Calculated properties

| formula | space group | case | theory | result | measured |
|---|---|---|---|---|---|
| Zn4TeSe3 | R3m | - | the RPA on the bulk modulus (on r2SCAN's orbitals) | bulk modulus by the RPA 61 GPa | - |
| V2Mn4Al3 | P-3m1 | (11-21)-oriented surface | DFT (r2SCAN) | work function 4.3 eV | - |
| Sc2TeSe2 | C2/m | (131)-oriented surface | DFT (r2SCAN) | surface energy 0.4 J/m2 | - |
| Bi2MgTiO6 | R3 | - | r2SCAN+rVV10 | net magnetic moment 0.0 μB/atom | - |
| MnV2O5 | Cmcm | start: HSE06 | spin-polarised G0W0 from HSE06 | margin from the conduction edge up to the lowest empty d level by G0W0 from HSE06 0.00 eV | - |
| KNaSO4 | P3m1 | (11-20)-oriented surface | DFT (r2SCAN) | surface energy 0.4 J/m2 | - |
| Fe9Pb2Ge7 | P6/mmm | - | r2SCAN with spin-orbit coupling in second variation | orbital moment of the most magnetic atom in r2SCAN 0.045 μB | - |
| CaSbO2I | Cmcm | - | r2SCAN+rVV10 | density 5.29 g/cm³; energy above competing phases -48 meV/atom; cohesive energy 4.50 eV/atom | - |
| Ta4N5 | I4/m | - | r2SCAN+DMFT at 600 K, paramagnetic | mass enhancement by DMFT 1.05; electronic heat capacity coefficient γ by DMFT, per formula unit 3.2 mJ/(mol K²); instantaneous local moment by DMFT 1.512 μB; lasting local moment by DMFT 0.02 μB; paramagnet's gap by DMFT 0.0 eV | - |
| Ba2CoGe2O7 | C2/c | - | r2SCAN+U | volume 16 Å³/atom | Ba2CoGe2O7 (P-421m): volume = 16.32 Å³/atom (300 K, diffraction) |
| AlNb3O9 | P-6c2 | - | DFT (r2SCAN) | volume 19 Å³/atom | - |
| Mn4CoNi3Ge4 | Pm | - | DFT (r2SCAN) | formation energy -0.3 eV/atom | - |